Calculated properties

| Crystal | Space group | Theory | Remark | ΔHf [eV atom⁻¹] | experiment |
|---|---|---|---|---|---|
| tetragonal Mo₃Pt₅ | P4/mmm, tetragonal | SevenNet-0 (machine-learned potential) | - | -0.39 | - |
| W2VS3Se3 | Cm | rev-vdW-DF2 | - | -0.78 | - |
| cubic ScRuCuSn | F4̄3m, cubic | RPA@r²SCAN | - | -0.38 | - |
| trigonal PbMg₂Se₂Te | P3m1, trigonal | RPA@r²SCAN | - | -1.05 | - |
| cubic Hf₄S | Pm3̄m, cubic | SCAN+rVV10 | - | -0.45 | - |
| trigonal CuPdAu₇ | P3̄1m, trigonal | DFT-PBEsol | - | -0.02 | - |
| tetragonal Al₂CS | P4̄m2, tetragonal | DFT-HSE06 | doubtful: it includes the strain energy of another functional's geometry | -0.64 | - |
| tetragonal PbAl₂S₄ | I422, tetragonal | DFT (LDA) | doubtful: it includes the strain energy of another functional's geometry | -1.02 | - |
| Mg2Cd3S3Te2 | R3m | DFT-PBEsol | - | -0.73 | - |
| tetragonal Be₄ZnS₅ | I4̄m2, tetragonal | DFT-r2SCAN | - | -1.16 | - |
| tetragonal USb₂ | P4/nmm, tetragonal | DFT-PBEsol | - | -0.20 | formation enthalpy = -175.7 kJ/mol (298.15 K, National Bureau of Standards evaluation of thermochemical data) |
| RbKCuP | P21/m | WC | doubtful: it includes the strain energy of another functional's geometry | -0.31 | - |